* gamma-yttrium disilicate: PET-OMAD-S (machine-learned potential) volume 12.8 A^3/atom; vs measured: Y2Si2O7 (C2/m): volume 12.91 Å³/atom (100 K, diffraction)
* AsPS3 in P21/c, neutral P vacancy, 40-atom cell: B3LYP calculated energy gap between occupied and unoccupied states 1.483 eV, total spin moment per cell 1 μ_B, largest on-site spin moment 0.383 μ_B
* Ta5ZrC6 in C2/m: DFT-PBE average DOS within approximately ±0.4 eV of the Fermi level 0.309 states/eV per atom
* ZrNi4Sn in F-43m, Sb substituting for Sn, 1 in 4: DFT-PBEsol average DOS within approximately ±0.4 eV of the Fermi level 0.858 states/eV per atom, electron spin polarization in an energy window around EF -4.00 %, total spin moment per cell 1.623 μ_B, largest on-site spin moment 0.113 μ_B
* Ni3Pd in Pmmn: PET-OMat-S (machine-learned potential) bulk modulus B 186 GPa
* InAlGaAs3 in C2221, (110) surface, 11.0 Å film: DFT-PBEsol EA 4.23 eV
* Sn2Li7 in Cmmm, (110) face, thickness t = 11.9 Å: DFT-PBE surface energy 1.07 J m⁻²
* Zn2CdSe3 in P63mc: DFT-PBEsol calculated direct band gap 0.767 eV